Formula	Symmetry	Case	experimental value	Functional	Average volume per atom [A^3/atom]
B7N5P2	R3m	-1.5% biaxial strain in the (11-20) plane	-	DFT (PBEsol)	7.2
Ta3W2Mo3	Immm	-	-	r2SCAN meta-GGA	16.5
Co2NiIn3	P4/mmm	-	-	DFT (PBEsol)	14.7
Pb2Cd2SnS5 (lead cadmium tin sulfide)	I4mm	-	-	PET-OMAD-S (machine-learned potential)	23.1
intermetallic Mn2Ni3	R-3m	-2.4% biaxial strain in the (10-10) plane	-	MEAM (force field)	11.2
SrLaCu2Ge12 (strontium lanthanum copper germanide)	I4/mmm	-	-	DFT (PBEsol)	20.1
intermetallic WNi4	I4/m	-	volume 11.67 Å³/atom (diffraction)	SevenNet-l3i5 (machine-learned potential)	11.7
Ag2PuCl6 (silver plutonium chloride)	C2/m	-	-	r2SCAN meta-GGA	26.7
Na2SrSe2 (sodium strontium selenide)	P-3m1	-1% biaxial strain in the (11-20) plane	-	r2SCAN meta-GGA	27.3
intermetallic Sc5Fe4Ga	P4/mmm	-	-	r2SCAN meta-GGA	17.4
KSrCO3F	P-6m2	-1% biaxial strain in the (0001) plane	unstrained KSrCO3F (P-6m2): volume 16.07 Å³/atom (293 K, diffraction)	WC	15.6
NaLiRaSnSe4	I-4	-	-	HSE06 hybrid DFT	29.4